[GFN1-xTB (tight binding)] CoNiSi4 (P4/mmm): V/N = 14.2 Å³ per atom
[LDA] Ta2NbP3 (Ima2) (remark: doubtful): D(E) averaged from about 0.4 eV below to about 0.4 eV above EF = 0.359 states/eV per atom
[PBEsol] CaB12Si (P4/mmm): V/N = 10.0 Å³ per atom
[PBE] BiPd (P6_3/mmc): D(E) averaged from about 0.2 eV below to about 0.2 eV above EF = 0.489 states/eV per atom, average Fermi velocity = 8.255 10⁵ m/s, direction-averaged Drude plasma frequency = 6.757 eV, bare in-plane plasma frequency ωp,ab = 6.966 eV, c-axis Drude plasma frequency = 6.317 eV, orientation-averaged ρλ product = 10.43 10⁻¹⁶ Ω m²
[PBE] Sc2InGaO6 (R3), +2% (11-20) biaxial strain: computed bandgap = 3.64 eV
[PBEsol+D3(BJ)] B3 aluminum phosphide, (001) in-plane biaxial strain of +1.6%, no out-of-plane cell relaxation: lowest zone-center optical phonon frequency (negative if imaginary) = 428.3 cm-1
[rSCAN] B2 CoAl (Pm-3m): D(E) averaged from about 0.2 eV below to about 0.2 eV above EF = 0.410 states/eV per atom, average Fermi velocity = 3.776 10⁵ m/s, spin polarization around the Fermi energy = 61.16 %, highest spin moment of any atom = 0.216 Bohr magnetons
[PBEsol] Co2AlNi (Pmmm): D(E) averaged from about 0.2 eV below to about 0.2 eV above EF = 1.296 states/eV per atom, average Fermi velocity = 1.979 10⁵ m/s, spin polarization around the Fermi energy = -70.58 %, highest spin moment of any atom = 1.133 Bohr magnetons
[PBEsol] In3AlP2As2 (Cm), +2% (001) biaxial strain: d_max from In to its first coordination shell = 2.663 Å, strain component in the direction normal to (001) = -1.804 %
[PET-OMat-S (machine-learned potential)] ScGa2N3 (P3m1): elastic constant C44 = 45.70 GPa, Poisson's ratio from the Hill-averaged bulk and shear moduli = 0.300, longitudinal wave velocity of the polycrystalline aggregate = 6.994 km/s, polycrystalline transverse sound velocity = 3.737 km/s, ΘD (elastic) = 532.0 K
[PBEsol] Ba2Cu2PSb (P-6m2), -1% biaxial strain in the (0001) plane: computed bandgap = 0.00 eV
[PBEsol] Hf2ZrNbO8 (Pmm2), -1% strain applied along the [100] axis: V/N = 10.7 Å³ per atom
[GW (G0W0 from PBE)] ordered Mg0.5Zn0.5O (P4/mmm), +2% strain applied along the [100] axis: computed bandgap = 3.48 eV; vs expt.: Mg0.5Zn0.5O (alloy, P63mc): band gap 4.5 eV (film)
[GW (G0W0 from LDA)] rubidium chloride (Pm-3m), -0.5% (110) biaxial strain: computed bandgap = 7.76 eV; vs expt.: unstrained RbCl (Fm-3m): band gap 8.29 eV
[r2SCAN] AgIn (P3m1), +0.8% (0001) biaxial strain: unit-cell edge length a = 3.245 Å, cell length c = 18.53 Å, crystal density = 8.754 g/cm³, mean nearest-neighbour distance = 2.930 Å, min. In–1NN distance = 2.949 Å, d_max from In to its first coordination shell = 3.245 Å
[r2SCAN] Cd2HgS3 (P3m1), -1% (0001) biaxial strain: computed bandgap = 0.55 eV